Calculated properties

[HSE06] Ti5TaIr2 (space group P-4m2): electronic DOS in a window of about ±0.4 eV centered on the Fermi energy = 0.783 states/eV per atom
[r2SCAN+SOC] Mg4Au3Cu (space group R-3m): electronic DOS in a window of about ±0.4 eV centered on the Fermi energy = 0.278 states/eV per atom
[r2SCAN+D3(BJ)-ATM] monoclinic NbTe2 (space group C2/m), Au substituting for Nb (site 2 of 2), 1 in 9: electronic DOS in a window of about ±0.4 eV centered on the Fermi energy = 0.492 states/eV per atom
[PBEsol] CaMo6S8 (space group R-3), Se substitutional on S (next to 1 Ca and 3 Mo), 1/16 substitution: electronic DOS in a window of about ±0.4 eV centered on the Fermi energy = 0.521 states/eV per atom
[LDA] SrPt2As2(0 1 0) (space group P2_1/c), 6.7 Å thick film: electronic DOS in a window of about ±0.4 eV centered on the Fermi energy = 0.585 states/eV per atom
[rev-vdW-DF2] PdIn (space group Pm-3m), As substituting for In, 1 in 16: electronic DOS in a window of about ±0.4 eV centered on the Fermi energy = 0.351 states/eV per atom
[r2SCAN+SOC] HfCuSn (space group P6_3mc): electronic DOS in a window of about ±0.4 eV centered on the Fermi energy = 0.341 states/eV per atom
[r²SCAN] La6PtSe3S2 (space group P-1), neutral C interstitial, cell size N_atoms = 36: electronic DOS in a window of about ±0.4 eV centered on the Fermi energy = 0.537 states/eV per atom
[HSE06] Sc4Ag2CuAl (space group R-3m), Au substitutional on Ag, 1/8 substitution: electronic DOS in a window of about ±0.4 eV centered on the Fermi energy = 0.540 states/eV per atom
[r2SCAN+rVV10] TaS2 (space group R-3m), Ge substitutional on S (site 1 of 2), doped with 25% germanium: electronic DOS in a window of about ±0.4 eV centered on the Fermi energy = 0.469 states/eV per atom
[r²SCAN] fct CoPt: electronic DOS in a window of about ±0.4 eV centered on the Fermi energy = 0.836 states/eV per atom, spin polarisation in the vicinity of the Fermi level = -63.52 %, largest local magnetic moment (spin contribution) = 2.177 μ_B [observed: ordered moment 1.7 μB (for Co, on a powder)]
[rev-vdW-DF2] Zr3Ta5C8 (space group C2/m), neutral C vacancy (site 1 of 4), 48-atom cell: electronic DOS in a window of about ±0.4 eV centered on the Fermi energy = 0.262 states/eV per atom
[AM05] Cr8Rh (space group I4/mmm), neutral N interstitial, 27-atom cell: electronic DOS in a window of about ±0.4 eV centered on the Fermi energy = 1.103 states/eV per atom
[HSE12s] YV6Sn6 (space group P6/mmm), Bi substituting for Sn (6-fold site), 1 in 18: electronic DOS in a window of about ±0.4 eV centered on the Fermi energy = 0.414 states/eV per atom
[PBEsol] Sn3As2Se6 (space group P-3), Pb substituting for Sn (6-fold site), 1 in 9: electronic DOS in a window of about ±0.4 eV centered on the Fermi energy = 0.221 states/eV per atom
[rev-vdW-DF2] W2TiMoTe8 (space group Pmm2), neutral Te interstitial, cell size N_atoms = 24: electronic DOS in a window of about ±0.4 eV centered on the Fermi energy = 0.275 states/eV per atom